Simulation summary

## Nb2Au4TlKS8 [Pm]
r2SCAN results
remark: doubtful
CBM effective mass: 0.91 m_e

## CdZn3Te4 [P-43m]
r2SCAN results
remark: without LO-TO splitting
highest phonon wavenumber at q = 0 (without LO–TO splitting): 173 cm-1

## InZr2C [R3m]
PET-OMAD-S (machine-learned potential) results
remark: without LO-TO splitting
highest phonon wavenumber at q = 0 (without LO–TO splitting): 579 cm-1

## Sc2SbS [R3m]
PBEsol results
D(E) averaged from about 0.2 eV below to about 0.2 eV above EF: 0.641 states/eV per atom
avg. Fermi velocity vF: 2.951 10⁵ m/s
arithmetic mean of the Voigt and Reuss shear moduli: 43.17 GPa
Young's modulus E in the Hill approximation: 110.1 GPa
c11: 125.5 GPa
c12: 44.12 GPa

## aluminum oxide [Pnma]
r2SCAN results
average nearest-neighbour interatomic distance: 1.782 angstrom
unit cell dimension a: 5.368 angstrom
b-axis lattice constant: 2.797 angstrom
first-shell ⟨d⟩ at the Al site: 2.233 angstrom

## Pd2Re [Cmcm], at the lattice parameters of ReNi2
r2SCAN results
softest optical mode frequency at q = 0 (negative if unstable): 157.3 cm-1

## Pt3W2 [I4/mmm]
HSE06 results
formation energy from the elements: -0.3 eV atom⁻¹

## CeCuGe [P63/mmc]
r2SCAN results
average volume per atom: 21 Å3/atom
lab value: volume = 20.97 Å³/atom (diffraction)